First-principles data

According to GGA-PBEsol, MnN (#139) (+2% biaxial strain in the (001) plane) has a unit-cell parameter a of 2.962 Å, a unit-cell parameter c of 4.007 Å, a D_calc of 6.514 g/cc, an avg. NN distance rNN of 2.003 Å, a d_min(N–first shell) of 2.003 Å and a first-shell N bond distance (max.) of 2.094 Å. Experimentally, unstrained MnN (I4/mmm) has a = 2.994, c = 4.175 Å (synchrotron powder X-ray diffraction).

At the GGA-PBEsol level, Heusler Co2MnGe (+2% biaxial strain in the (111) plane) shows a unit-cell parameter a of 5.708 Å, a D_calc of 8.772 g/cc, an avg. NN distance rNN of 2.418 Å, a d_min(Co–first shell) of 2.415 Å, a first-shell Co bond distance (max.) of 2.490 Å and a strain component in the direction normal to (111) of -1.124 %. In experiments on unstrained Co2MnGe (Fm-3m), a = 5.749 Å.

According to HSE06+D3, NO2 (P-1) (at 4.5 GPa) has a unit-cell parameter a of 3.718 Å, a length of lattice vector b of 3.754 Å, a unit-cell parameter c of 4.857 Å, a D_calc of 2.364 g/cc and an avg. NN distance rNN of 1.186 Å. Experiment gives NO2 (solid, Im-3) at ambient pressure a density of 1.979 g/cm³ (78 K).

According to r²SCAN, Bi2Ca2Sr2Se (#139) (at 2 GPa) has a unit-cell parameter a of 5.272 Å, a unit-cell parameter c of 17.22 Å, a D_calc of 5.219 g/cc, an avg. NN distance rNN of 2.948 Å, a d_min(Sr–first shell) of 3.056 Å and a first-shell Sr bond distance (max.) of 3.307 Å.

According to r²SCAN, Al4CO4 (Cmc21) (+1.5% uniaxial strain along [001]) has a unit-cell parameter a of 5.717 Å, a length of lattice vector b of 8.486 Å, a unit-cell parameter c of 9.227 Å, a D_calc of 2.729 g/cc, an avg. NN distance rNN of 1.801 Å and a d_min(C–first shell) of 1.902 Å. As measured, Al4CO4 (Cmc21) has a = 5.76, b = 8.537, c = 9.121 Å (diffraction, on the paper's own axes).

According to r²SCAN, Fe3Co (Immm) (+4.5% biaxial strain in the (010) plane) has a unit-cell parameter a of 2.960 Å, a length of lattice vector b of 3.888 Å, a unit-cell parameter c of 8.451 Å, a D_calc of 7.735 g/cc, an avg. NN distance rNN of 2.444 Å and a d_min(Fe–first shell) of 2.443 Å.

At the r²SCAN level, Sn6Au3Pd (#156) (-1.6% biaxial strain in the (0001) plane) shows a unit-cell parameter a of 4.478 Å, a unit-cell parameter c of 13.43 Å, a D_calc of 10.04 g/cc, an avg. NN distance rNN of 2.793 Å, a d_min(Pd–first shell) of 2.720 Å and a first-shell Pd bond distance (max.) of 2.893 Å.

According to r²SCAN, Al4Ni3Co (#47) has a unit-cell parameter a of 2.818 Å, a length of lattice vector b of 4.056 Å, a unit-cell parameter c of 8.120 Å, a D_calc of 6.136 g/cc, an avg. NN distance rNN of 2.460 Å and a d_min(Al–first shell) of 2.453 Å.

According to r²SCAN, NiPdSi2 (#11) (at 6 GPa) has a unit-cell parameter a of 5.316 Å, a length of lattice vector b of 3.360 Å, a unit-cell parameter c of 5.805 Å, a D_calc of 7.087 g/cc, an avg. NN distance rNN of 2.309 Å and an average Si-site bond length (first coordination sphere) of 2.424 Å.

At the GGA-PBEsol level, ordered SrMgZn0.5Hg1.5Si2 (#1) (Cm order with 39% unlike pairs) shows a unit-cell parameter a of 4.378 Å, a length of lattice vector b of 7.588 Å, a unit-cell parameter c of 8.842 Å, a D_calc of 6.524 g/cc and an avg. NN distance rNN of 2.692 Å.

At the r²SCAN level, Zn2Rh3Sb (#164) shows a unit-cell parameter a of 4.347 Å, a unit-cell parameter c of 5.329 Å, a D_calc of 10.68 g/cc, an avg. NN distance rNN of 2.594 Å, a d_min(Sb–first shell) of 2.648 Å and a first-shell Sb bond distance (max.) of 2.665 Å.

At the r²SCAN level, ZrTi3O8 (Pm) (-1.2% uniaxial strain along [010]) shows a unit-cell parameter a of 4.971 Å, a length of lattice vector b of 3.014 Å, a unit-cell parameter c of 9.621 Å, a D_calc of 4.181 g/cc, an avg. NN distance rNN of 1.934 Å and a d_min(Ti–first shell) of 1.877 Å.

According to r²SCAN, InAlB2P4 (P3m1) (-1.5% biaxial strain in the (0001) plane) has a unit-cell parameter a of 3.525 Å, a unit-cell parameter c of 12.32 Å, a D_calc of 3.599 g/cc, an avg. NN distance rNN of 2.119 Å, a d_min(B–first shell) of 1.956 Å and a first-shell B bond distance (max.) of 2.130 Å.

At the r2SCAN+D3(BJ) level, ordered W0.5Mo0.5AsBr (#156) (-1% biaxial strain in the (0001) plane) shows a unit-cell parameter a of 3.247 Å, a unit-cell parameter c of 13.25 Å, a D_calc of 8.095 g/cc, an avg. NN distance rNN of 2.560 Å, a d_min(Mo–first shell) of 2.548 Å and a first-shell Mo bond distance (max.) of 2.582 Å.

At the r²SCAN level, Co8Ir4AlTaTi2 (#42) shows a unit-cell parameter a of 7.251 Å, a length of lattice vector b of 7.609 Å, a unit-cell parameter c of 14.80 Å, a D_calc of 12.56 g/cc and an avg. NN distance rNN of 2.533 Å.

At the r²SCAN level, Cu4Ag2PdIn3Sn2 (Pm) (+1% uniaxial strain along [001]) shows a unit-cell parameter a of 7.591 Å, a length of lattice vector b of 4.344 Å, a unit-cell parameter c of 14.42 Å, a D_calc of 8.225 g/cc, an avg. NN distance rNN of 2.595 Å and a d_min(Sn–first shell) of 2.549 Å.